HgSr3O in Pm-3m, cubic by r²SCAN+rVV10 -> magnetization M 0.00 μB/atom
Ga2Pd2Sm in I4/mmm, tetragonal by r2SCAN meta-GGA (remark: 4f moments left out) -> magnetization M 0.00 μB/atom
Ga2Y4N in I4/mmm, tetragonal by GGA-PBEsol -> magnetization M 0.00 μB/atom
Zn24V15O64As in Cm, monoclinic by r2SCAN meta-GGA -> magnetization M 0.00 μB/atom
Ga7Cu8YO16 in C2/m, monoclinic by r²SCANh -> magnetization M 0.00 μB/atom
In2Rh2Th in Cmc2_1, orthorhombic by r2SCAN meta-GGA -> magnetization M 0.00 μB/atom
GaAl2P3 in Pmn21 by r2SCAN meta-GGA -> magnetization M 0.00 μB/atom
Ca2MnZrO6 in P21/c by r²SCAN+U -> magnetization M 0.00 μB/atom
Ni7Fe5 in C2/m, monoclinic by r²SCAN+rVV10 -> magnetization M 1.59 μB/atom
Mo2Zr2C3 in C2/m, monoclinic by GGA-PBEsol -> magnetization M 0.00 μB/atom
Li3GdI3Br3 in R3 by r²SCAN+rVV10 (remark: the magnetic order is undecided) -> magnetization M 0.70 μB/atom
Al2CeGe2 in P-3m1, trigonal by r²SCAN+rVV10 (remark: the magnetic order is undecided) -> magnetization M 0.00 μB/atom
FeCaBaF7 in P2_1/c, monoclinic by r²SCAN+U (remark: the magnetic order is undecided) -> magnetization M 0.00 μB/atom
SnZn3Cs2P4 in Cm, monoclinic by r²SCAN+rVV10 -> magnetization M 0.00 μB/atom
Sn6CoSc2 in Cmmm, orthorhombic by r²SCAN+rVV10 -> magnetization M 0.00 μB/atom
NbCa2O4Br in Pbcm, orthorhombic by r2SCAN meta-GGA -> magnetization M 0.00 μB/atom
PdCs2S8 in I4_1/acd, tetragonal by r²SCAN+rVV10 -> magnetization M 0.00 μB/atom
alpha-NiMoO4 in C2/m by r²SCAN+U (remark: the magnetic order is undecided) -> magnetization M 0.33 μB/atom
PbNa4O4 in P-1, triclinic by r²SCAN+rVV10 -> magnetization M 0.00 μB/atom
Ga3Ir2La in P6/mmm, hexagonal by r2SCAN meta-GGA -> magnetization M 0.00 μB/atom
Al5Ba in P6/mmm, hexagonal by r²SCAN+rVV10 -> magnetization M 0.00 μB/atom
Sc6BiTe5 in C2/m, monoclinic by r²SCAN+rVV10 -> magnetization M 0.00 μB/atom
Sr3Ga2O6 in R3c by HSEsol -> magnetization M 0.00 μB/atom
C15 Al2Er by r2SCAN meta-GGA (remark: 4f moments left out) -> magnetization M 0.00 μB/atom [measured: net moment 2.57 μB/atom (in a field of 7 T along [111], at 2 K, by dc magnetometry, on a single crystal)]